PBEsol predicts that CdIn₂GeO₆ (R3̄, no. 148) has a heat of formation of -1.49 eV/atom.
r2SCAN-L predicts that Hf₃C₂O (P3̄m1, no. 164) has an average DOS within approximately ±0.2 eV of the Fermi level of 0.280 states/eV per atom.
PBEsol+DMFT gives A15 Mo₃Ge a computed energy gap of 0.00 eV. Measurements on it find a band gap of 0 eV (A15, a metal, no gap).
PBEsol gives strontium orthostannate (Pbam, no. 55) a lowest Γ-point phonon frequency excluding acoustic modes (imaginary reported as negative) of 89.59 cm-1, an average lattice thermal conductivity at 300 K of 8.039 W/mK and a direction-averaged lattice contribution to the thermal conductivity at 300 K with every element isotopically pure of 8.090 W/mK.
r²SCAN gives Ir₅Ru₃ (P4/mmm, no. 123) a density of 18.84 g/cm3, an average nearest-neighbor distance ⟨dNN⟩ of 2.680 Å, a cell parameter a of 2.699 Å, a length of lattice vector c of 15.31 Å and a mean Ru-site bond distance (CN = 12) of 2.691 Å.
r²SCAN predicts that LaCdSi₂ (P3̄m1, no. 164) has a volume per atom of 23.3 Å³ per atom.
PET-MAD-S 1.6 (machine-learned potential) predicts that La₂PdSi₃ (Pmm2, no. 25) (+2% biaxial strain in the (001) plane) (remark: without LO-TO splitting) has a highest phonon wavenumber at q = 0 (without LO–TO splitting) of 381 cm-1.
SevenNet-0 (machine-learned potential) gives YSc₃Al₄Pb₄ (Cm, no. 8) a lowest Γ-point phonon frequency excluding acoustic modes (imaginary reported as negative) of 41.93 cm-1.
evGW@r2SCAN predicts that silver metaborate (C2/m, no. 12) has a computed smallest valence-to-conduction band gap at the same k-point of 4.334 eV.
rVV10 predicts that TlClBr₂ (P1, no. 1) has an orientationally averaged effective hole mass (harmonic average) of 1.690 m₀, a GH of 6.36 GPa, a polycrystalline Young's modulus (Hill) of 16.67 GPa and a ν_VRH of 0.309.
r2SCAN+rVV10 gives ordered PbSe₀.₈Te₀.₂ (R3̄m, no. 166) a volume per atom of 29.9 Å³ per atom.
PBEsol gives Ti₄InO₂S (P6̄m2, no. 187) (on the lattice of Ti4InN2S) (remark: doubtful) a 300 K lattice-scattering resistivity in the basal plane of 87.43 uOhm cm, a c-axis resistivity due to electron-phonon scattering at 300 K of 153.4 uOhm cm, an electron-phonon coupling constant λ of 1.279 and an average distance an electron travels between collisions at 300 K of 1.264 nm.
r²SCAN predicts that Pb₄MgS₅ (R3̄m, no. 166) (at 2 GPa) (remark: without LO-TO splitting) has a highest phonon wavenumber at q = 0 (without LO–TO splitting) of 294 cm-1.
PBEsol gives CsKLi2O2 (Cm) a lowest Γ-point phonon frequency excluding acoustic modes (imaginary reported as negative) of 46.95 cm-1, an average high-frequency dielectric constant of 3.419 and an isotropically averaged refractive index n(λ → ∞) of 1.849.
r2SCAN+rVV10 predicts that wolframite-type magnesium molybdate (-3.6% biaxial strain in the (001) plane) has a computed smallest valence-to-conduction band gap at the same k-point of 3.001 eV. As measured, MgMoO4 (C2/m) has an optical gap of 4.97 eV (the energy at which the edge's Urbach tails converge, from 100 to 500 K, by optical absorption, on a single crystal).
BEEF-vdW predicts that ordered TlHf₀.₅Zr₀.₅S₂Cl (Pm, no. 6) has a volume per atom of 27.9 Å³ per atom.
PBEsol predicts that Cs₂RuBr₅Cl (I4mm, no. 107) has an average DOS within approximately ±0.4 eV of the Fermi level of 0.464 states/eV per atom, a degree of spin polarisation around EF of -86.83 %, a GH of 6.20 GPa, a polycrystalline Young's modulus (Hill) of 15.84 GPa, a maximum phonon frequency at Γ (simulation cell) of 300.4 cm-1 and a highest spin magnetic moment among all atomic sites of 1.297 Bohr magnetons.
MACE-MPA-0 (machine-learned potential) predicts that Ca₂PdO₄ (Cmmm, no. 65) has a bulk modulus B0 of 94 GPa.
AM05 predicts that Fe₃GaAl₂ (P4/mmm, no. 123) (-1.2% biaxial strain in the (001) plane) has a net spin moment of 0.35 μB per atom.
r²SCAN gives TiMo₂V (F4̄3m, no. 216) a volume per atom of 15.1 Å³ per atom.
PBEsol predicts that CuSbSn (F4̄3m, no. 216) (remark: doubtful: the k-mesh, or the interpolation on it, may be too coarse) has a direction-averaged CLTE at 300 K of 17.44 ×10⁻⁶ K⁻¹ and a Grüneisen parameter at 300 K of 2.162.
LDA gives RbFeS2 (C2/c) (remark: doubtful: it includes the strain energy of another functional's geometry) a heat of formation of -0.90 eV/atom.
SCAN+rVV10 predicts that Ba₂RuRhGe₂ (P4̄m2, no. 115) has a volume per atom of 25.8 Å³ per atom.
r2SCAN+D3(BJ) predicts that NaLiCdTiO4 (I-4) (+1.5% biaxial strain in the (001) plane) has a computed smallest valence-to-conduction band gap at the same k-point of 4.179 eV.